Computed values

r²SCAN+SOC predicts that BaCaZn2Ge2 in P-3m1, trigonal has a theoretical energy gap of 0.00 eV. DFT-HSE06 gives BaCu2O2 in I41/amd, tetragonal an a of 5.755 Å, a lattice constant c of 10.04 Å, a density of 5.918 g/cm3, an average distance from each atom to its closest neighbor of 1.993 Å, a shortest bond length from O to its first coordination sphere of 1.835 Å and a longest O–neighbour distance in the first coordination sphere of 1.835 Å. In experiments on it, a = 5.722, c = 10.064 Å (diffraction). mBEEF predicts that Ba2Nb2O7 in C2/m, monoclinic (+3% uniaxial strain along [010], other dimensions held) has a strain energy E_s of 3.093 meV atom⁻¹ and a uniaxial stress (+ tensile, − compressive) of 1.995 GPa. MEAM (force field) gives L12 VPd3 (remark: not the ground state; without LO-TO splitting) a highest phonon wavenumber at q = 0 (without LO–TO splitting) of 256 1/cm. DFT (LDA) gives TaMo5 in Cmmm (+1% biaxial strain in the (001) plane) a mean density of states in a window of roughly ±0.2 eV centred on E_F of 0.522 states/eV per atom. DFT-r2SCAN predicts that SrMg3SnN4 in Cm, monoclinic has a low-frequency dielectric constant of 18.0. DFT-HSE06 gives WInO4 in Cmmm, orthorhombic (+3% biaxial strain in the (001) plane, other dimensions held) (remark: without LO-TO splitting) a highest phonon wavenumber at q = 0 (without LO–TO splitting) of 747 1/cm. PET-MAD-S 1.6 (machine-learned potential) gives Zn4Se2STe in Cm a VRH shear modulus G of 28.19 GPa, a Young's modulus (Voigt–Reuss–Hill average) of 72.97 GPa, an ω_max(Γ) of the simulation cell of 284.4 1/cm, a mixing enthalpy with respect to Cm Zn4S3Te and Cm Zn4Se3Te of 5.513 meV atom⁻¹, a Poisson's ratio from the Hill-averaged bulk and shear moduli of 0.294 and a longitudinal sound speed in the polycrystalline material of 4.334 km/s. optB88-vdW predicts that BaTiN2 in P4/nmm, tetragonal has an orientationally averaged effective hole mass (harmonic average) of 0.716 mₑ. DFT-r2SCAN gives In2AlP2As in I-4m2, tetragonal an electron band mass of 0.11 mₑ. DFT-r2SCAN predicts that W8Al3B in P422, tetragonal has a lowest ω_opt(Γ) (< 0 if imaginary) of 82.90 1/cm. PET-OMat-S (machine-learned potential) predicts that CaRu2GeP in I4mm (remark: without LO-TO splitting) has a highest phonon wavenumber at q = 0 (without LO–TO splitting) of 363 1/cm. DFT-PBEsol gives ordered ZnS0.25Se0.75 in P3m1, trigonal (at 6 GPa) a theoretical energy gap of 1.62 eV. DFT-HSE06 predicts that YScIn2N4 in I-4m2 (+4.5% biaxial strain in the (001) plane, other dimensions held) has a theoretical energy gap of 1.81 eV. PET-OMAD-S (machine-learned potential) gives LiAgZnIn in F-43m, cubic a heat of formation of -0.19 eV per atom. B3LYP+SOC predicts that stannite Cu2CdSiTe4 in I-42m (+1% biaxial strain in the (001) plane) has a theoretical smallest direct gap of 1.089 eV, a strain energy E_s of 1.077 meV atom⁻¹ and a mean biaxial stress (tension positive) of 0.579 GPa. vdW-DF2 gives Mg4GaSn in P4/mmm, tetragonal a mean density of states in a window of roughly ±0.2 eV centred on E_F of 0.370 states/eV per atom. DFT-r2SCAN predicts that Fr2NaGaCl5F in I4mm, tetragonal has a lowest ω_opt(Γ) (< 0 if imaginary) of 25.97 1/cm, a mean electronic dielectric constant ε_∞ of 2.827, a polarization-averaged long-wavelength refractive index of 1.681 and a birefringence Δn (n_e − n_o) of -0.022. HSE12s+SOC gives TaNb3Se2 in P4mm a mean density of states in a window of roughly ±0.2 eV centred on E_F of 0.535 states/eV per atom. PET-OMAD-S (machine-learned potential) predicts that Ag2ZnSiSSe3 in Cm, monoclinic (-2.4% biaxial strain in the (100) plane) has a volume of 22.0 A^3/atom. DFT-PBEsol gives BaLiMg2 in P4/mmm, tetragonal a lowest ω_opt(Γ) (< 0 if imaginary) of -72.09 1/cm. DFT-r2SCAN gives MnCuZn6 in P4/mmm, tetragonal (+1% biaxial strain in the (001) plane) a total magnetic moment per atom of 0.42 μB/atom. DFT-PBEsol predicts that Nb6SnIr in Pm-3 has a volume of 17.3 A^3/atom. DFT-HSE06 predicts that HfNb3Ga2N2 in P3m1 (remark: doubtful: it includes the strain energy of another functional's geometry) has a heat of formation of -0.86 eV per atom.